Within RPBE, Ba2HfZrS6 (P-3m1) (remark: doubtful: it includes the strain energy of another functional's geometry) is found to have an enthalpy of formation of -1.70 eV/atom.
TiMoSe4 (P-6m2) (pressure: 6 GPa) was studied in r2SCAN+rVV10, where its density of states at the Fermi level equals 0.252 states/eV per atom.
Within PBE, Ti3AlN4 (Pm-3m) is found to have an enthalpy of formation of -1.50 eV/atom.
Measurements on HfO2 (P21/c) at ambient pressure find a volume of 11.53 Å³/atom (diffraction). tetragonal hafnium dioxide (pressure: 5 GPa) was studied in MACE-MPA-0+D3(BJ) (machine-learned potential), where its volume equals 10.7 Å³/atom.